First-principles data

## RhLiSe2 (R3m)
hybrid DFT (HSE06) results
calculated energy gap: 1.65 eV

## Sr2Sb2O2S3 (C2/m), ε_biax = -2.4% in the (001) plane
BEEF-vdW results
volume per atom: 22.0 Å³ per atom

## La4CSeS2 (P2/m)
PET-MAD-S 1.6 (machine-learned potential) results
min. optical phonon freq. at Γ (imag. as negative): 65.75 cm⁻¹

## MnAl2 (P6/mmm)
DFT-PBEsol results
remark: not the ground state; without LO-TO splitting
top zone-centre optical mode: 459 cm⁻¹

## LiRbS (F-43m)
DFT (r2SCAN) results
volume per atom: 30.0 Å³ per atom
observed: LiRbS (P4/nmm): volume 23.67 Å³/atom (diffraction)

## CdWN2 (P63mc), on the lattice of ZnWN2
DFT (r2SCAN) results
min. optical phonon freq. at Γ (imag. as negative): -57.01 cm⁻¹

## In3AuTi4 (P4/mmm), lattice parameters set to Zr4AuIn3 values
DFT (r2SCAN) results
e-ph resistivity at 300 K (I ∥ ab): 50.98 μΩ·cm
c-axis electron-phonon resistivity at 300 K: 89.52 μΩ·cm
mean free path of electrons at 300 K: 3.076 nm

## CuPd2Fe (P4/mmm), uniaxial strain ∥ [001]: -1.5%
hybrid DFT (HSE06) results
remark: doubtful: the cells may be in different spin or electronic states, so their differences needn't come from the stated change
D(E) averaged from about 0.2 eV below to about 0.2 eV above EF: 0.268 states/eV per atom
spin polarization near EF: -28.56 %
largest local spin magnetic moment μ_spin: 3.674 Bohr magnetons
longitudinal stress in uniaxial tension (+) or compression (−): 2.588 GPa

## triiron silicide (Fm-3m), uniaxial strain ∥ [001]: -1.6%
hybrid DFT (HSE06) results
calculated energy gap: 0.00 eV
observed: unstrained Fe3Si (Fm-3m): band gap 0 eV (metallic, no gap)

## ordered Hg0.4Zn0.6S (R3m), uniaxial strain ∥ [11-20]: +2%
hybrid DFT (HSE06) results
average transverse strain: -0.635 %

## HfRuVN3 (Imm2), on the lattice of HfTiVN3
DFT (LDA) results
D(E) averaged from about 0.2 eV below to about 0.2 eV above EF: 0.613 states/eV per atom
spin polarization near EF: 56.40 %
largest local spin magnetic moment μ_spin: 0.856 Bohr magnetons

## SnZnCa (C2/m)
PET-MAD-S 1.6 (machine-learned potential) results
Voigt–Reuss–Hill shear modulus: 32.38 GPa
Young's modulus (Voigt–Reuss–Hill average): 79.21 GPa
ν (Hill average): 0.223
vL (polycrystal): 4.174 km s⁻¹
aggregate shear-wave velocity VS: 2.492 km s⁻¹
θD^el: 285.5 K